According to hybrid DFT (HSE06), Ni2O5Sr3 [Immm] has a high-frequency dielectric constant ε_∞ of 4.38, an index of refraction of 2.09, a birefringence Δn of 0.172, a below-gap reflectance of 0.125 and an α_el of 17.1 Å³ per formula unit.
According to hybrid DFT (HSE06), Mg2Si [Fm-3m] has a high-frequency dielectric constant ε_∞ of 12.9, an index of refraction of 3.59, a birefringence Δn of 0.000, a below-gap reflectance of 0.318 and an α_el of 12.1 Å³ per formula unit. In experiments on it, the electronic permittivity is 13.3 (300 K, quoted from Madelung's handbook) and the refractive index is 3.65.
At the r2SCAN and HSE06 level, AgF11PdSn2 [C2/m] (remark: has imaginary modes) shows a high-frequency dielectric constant ε_∞ of 2.40, an index of refraction of 1.55, a birefringence Δn of 0.021, a below-gap reflectance of 0.046, an α_el of 17.1 Å³ per formula unit and a highest polar LO phonon frequency of 664 cm-1.
According to hybrid DFT (HSE06), BeF3Rb [P212121] has a high-frequency dielectric constant ε_∞ of 1.82, an index of refraction of 1.35, a birefringence Δn of 0.006, a below-gap reflectance of 0.022 and an α_el of 4.14 Å³ per formula unit. As measured, BeF3Rb (phase not stated) has a refractive index of 1.338 (at 589 nm).